Computed values

Q: What does r²SCAN give for the nickel silicide NiSi9 in #166?
A: The volume is 18.1 Å3/atom.

When LaSb2 (Cmce) is measured, the formation enthalpy is -276 kJ/mol (300 K, direct-reaction isoperibol calorimetry).
Q: What does r2SCAN+rVV10 give for lanthanum diantimonide in #12 (spin polarization neglected)?
A: The enthalpy of formation is -1.04 eV/atom.

Q: What does PBEsol+DMFT at 600 K with U = 4 eV and a fixed double counting, paramagnetic give for Ni9Sn intermetallic in #65 (u: 4.0, double counting: fixed, bands: pbesol, kelvin: 600)?
A: The charge gap of the paramagnetic DMFT solution is 0.0 eV, the DMFT mass enhancement is 1.36, the Sommerfeld coefficient γ per formula unit from DMFT is 81.1 mJ/(mol K²), the largest dynamically screened local magnetic moment along a single axis in the paramagnetic phase (DMFT) is 0.27 μ_B and the largest instantaneous local magnetic moment along one axis from DMFT is 1.06 μ_B.

Q: What does r2SCAN+U give for Ni2Sn3O8 in R-3m?
A: The largest site-resolved magnetic moment is 1.72 μ_B, the magnetization is 0.00 T and the ferromagnetic stabilization energy relative to the lowest competing magnetic order is -71 meV per magnetic atom.

Task: estimate the r2SCAN+U result for the lanthanum iron vanadium oxide La2FeVO6 in #12.
Answer: largest site-resolved magnetic moment 3.47 μ_B, magnetization 0.29 T and ferromagnetic stabilization energy relative to the lowest competing magnetic order -9 meV per magnetic atom

Task: estimate the r²SCAN result for the lutetium zinc oxide Lu2Zn2O5 in #15.
Answer: enthalpy of formation -2.74 eV/atom

Q: What does the RPA on formation and cohesion (on r2SCAN's orbitals) give for copper(I) vanadate in #15?
A: The E_f (RPA) is -1.30 eV/atom.

Task: estimate the r²SCAN result for the indium hafnium oxide In2HfO5 in #14.
Answer: computed smallest valence-to-conduction band separation at the same k-point 2.56 eV

Task: estimate the r²SCAN result for CoGaAl2 intermetallic in #8.
Answer: crystallographic density Dx 5.31 g/cm³, formation energy ΔEcp relative to the most competing phases 13 meV/atom, crystal binding energy relative to isolated atoms 4.00 eV/atom and density of states at the Fermi energy 0.23 per eV per atom

Task: estimate the r²SCAN result for scheelite hafnium germanate.
Answer: modulus of rigidity 104.1 GPa and tensile modulus 272 GPa

Q: What does r²SCAN give for the hafnium palladium germanide Hf3Pd4Ge in #229?
A: The crystallographic density Dx is 12.25 g/cm³, the crystal binding energy relative to isolated atoms is 5.37 eV/atom and the density of states at the Fermi energy is 0.851 per eV per atom.

Q: What does r²SCAN give for Fe24BP11 in P-62m?
A: The largest site-resolved magnetic moment is 2.62 μ_B, the magnetization is 1.19 T, the absolute spin polarisation at the Fermi level is 43 % and the ferromagnetic stabilization energy relative to the lowest competing magnetic order is 7 meV per magnetic atom.

Q: What does r2SCAN+DMFT at 600 K with a fixed double counting give for the lanthanum cobalt nitride La2CoN2 in #139 (double counting: fixed, bands: r2scan, kelvin: 600)?
A: The smaller of the magnetic-ion shares of the valence and conduction band edge states in DMFT, taken as 0 when no gap exists or a wide band sets it is 0.00 %.

Q: What does r²SCAN give for the titanium ruthenium oxide Ti2RuO in #63?
A: The enthalpy of formation is -1.75 eV/atom.

Q: What does r2SCAN+U+rVV10 give for the bismuth copper cobalt oxide Bi2CuCoO6 in #11?
A: The net magnetic moment μ is 0.00 μB/atom.

Task: estimate the r²SCAN result for the beryllium aluminum carbide Be3Al2C3 in #156.
Answer: bulk modulus B0 185 GPa

Task: estimate the r²SCAN result for MnCa2GeO6 in #14 (remark: the magnetic order is undecided).
Answer: net magnetic moment μ 0.30 μB/atom

Q: What does r2SCAN+U give for NiIn2GeO6 in P1 (remark: the magnetic order is undecided)?
A: The ferromagnetic stabilization energy relative to the lowest competing magnetic order is 0.0 meV per magnetic atom.

Task: estimate the r²SCAN result for the strontium technetium oxide SrTcO3 in #36.
Answer: enthalpy of formation -2.38 eV/atom

Task: estimate the r²SCAN result for CaLi4SeI4 in #156.
Answer: bulk modulus B0 11 GPa

Q: What does r2SCAN+rVV10 give for the niobium molybdenum telluride Nb2MoTe4 in #11?
A: The computed energy band gap is 0.00 eV.

Task: estimate the r²SCAN result for CuSc3O5 in P21/m.
Answer: net magnetic moment μ 0.00 μB/atom

Task: estimate the r2SCAN+U result for SrAcFePaO6 in Pc.
Answer: enthalpy of formation -3.28 eV/atom

Q: What does r²SCAN give for TiTaCr intermetallic in #12 (spin polarization neglected)?
A: The crystallographic density Dx is 10.14 g/cm³, the crystal binding energy relative to isolated atoms is 5.28 eV/atom and the density of states at the Fermi energy is 0.775 per eV per atom.